Zr8ZnCd3O2 (space group #1)
functional: SevenNet-0 (machine-learned potential)
remark: doubtful: it relaxed to a cell whose proportions differ from the given one's by over 8%
mean atomic volume: 19.7 Å³/atom

FrK2AgAu2Bi2 (space group C2/m)
functional: HSE
mean atomic volume: 34.9 Å³/atom

TiPdNiAl (space group F-43m)
functional: r²SCAN
mean atomic volume: 13.8 Å³/atom

Zr2MoSi2 (space group P4/mbm)
functional: r²SCAN+SOC
mean atomic volume: 17.1 Å³/atom

Li3Ag8 (space group #12)
functional: PET-OMAD-S (machine-learned potential)
mean atomic volume: 16.0 Å³/atom

SnS (space group #87)
functional: r²SCAN+rVV10
mean atomic volume: 29.2 Å³/atom
lab value: SnS (Pnma): volume 24.54 Å³/atom (diffraction)

MgScNi (space group #123)
functional: GGA-PBEsol
mean atomic volume: 17.3 Å³/atom

Hf2SnSe6 (space group #162)
functional: HSE06+D3
mean atomic volume: 26.3 Å³/atom

Ag7Cu2 (space group #2)
functional: MACE-MPA-0 (machine-learned potential)
mean atomic volume: 16.8 Å³/atom

Ti3Ge (space group Cmcm)
functional: DFT-LDA
mean atomic volume: 15.1 Å³/atom

Y6AsN2S2 (space group #12)
functional: r²SCAN+D3(BJ)
mean atomic volume: 20.2 Å³/atom

InSn3Se4 (space group #123)
functional: r²SCAN
mean atomic volume: 26.8 Å³/atom

Hf2ZrFe (space group Cmc21)
functional: GGA-PBEsol
mean atomic volume: 18.8 Å³/atom

Au3Cu (space group #59)
functional: r²SCAN
mean atomic volume: 16.2 Å³/atom
lab value: Au3Cu (Pm-3m): volume 15.76 Å³/atom (diffraction)

Si2CGe (space group Fmm2)
functional: r²SCAN
mean atomic volume: 16.4 Å³/atom

Pt3Pd7 (space group #12)
functional: r²SCAN
mean atomic volume: 15.0 Å³/atom